crystal & symmetry & theory & remark & maximum zone-center phonon frequency (no LO-TO splitting) [1/cm] & observed \\
\hline
monoclinic La2MgO6Ti & #14 & r2SCAN & without LO-TO splitting & 711 & highest zone-centre phonon 722.2 cm⁻¹ (powder, Raman) \\